MoMnN (P2/c); PBE; cell volume per atom: 11.0 Å³/atom
ordered Zr0.25Ti0.75O2 (C222), (100) plane strained biaxially by +1.2%; PBEsol; cell volume per atom: 12.2 Å³/atom
Na2Mn3VO8 (R-3m), at p = 2 GPa; PBEsol; cell volume per atom: 10.5 Å³/atom
Ba2GaTaO6 (P4/mmm), (100) plane strained biaxially by +1.2%; PBE+rVV10L; cell volume per atom: 13.8 Å³/atom
chloromagnesite (magnesium chloride); PBE+D3(BJ); cell volume per atom: 22.1 Å³/atom [experiment: volume = 21.88 Å³/atom (diffraction)]
ordered Cd0.5Hg0.5Se (R3m); revPBE+D3; cell volume per atom: 29.3 Å³/atom
cubic lead titanate (Pm-3m), at p = 8 GPa; PBE; cell volume per atom: 12.0 Å³/atom [experiment: PbTiO3 (P4mm) at ambient pressure: volume = 12.67 Å³/atom (158 K, diffraction)]
ordered GaSe0.25S0.75 (P3m1), (0001) plane strained biaxially by -0.8%; PBE+D3(BJ); cell volume per atom: 22.2 Å³/atom
Ga2NP (P3m1), -1.5% [11-20] uniaxial strain; PET-OMat-S (machine-learned potential); cell volume per atom: 16.0 Å³/atom
CdPbS2 (P3m1); r2SCAN+rVV10; cell volume per atom: 29.4 Å³/atom
tantalum pentoxide (Pmmn); PBEsol; cell volume per atom: 13.8 Å³/atom [experiment: Ta2O5 (Pmmm): volume = 12.73 Å³/atom (diffraction)]
In2AlAsSb2 (P3m1), (0001) plane strained biaxially by +1%; LDA; cell volume per atom: 30.3 Å³/atom
PtCuTe2 (P4/mmm); PBEsol; cell volume per atom: 20.6 Å³/atom
ScIn2GaO6 (R3), (0001) plane strained biaxially by +1.5%; MACE-MPA-0 (machine-learned potential); cell volume per atom: 12.3 Å³/atom
Sb4SeTe5 (Cm), at 1 GPa; PET-MAD-S 1.6+D3(BJ) (machine-learned potential); cell volume per atom: 31.2 Å³/atom
PbGe2Te3 (P-3m1), (0001) plane strained biaxially by -0.5%; PBE; cell volume per atom: 29.5 Å³/atom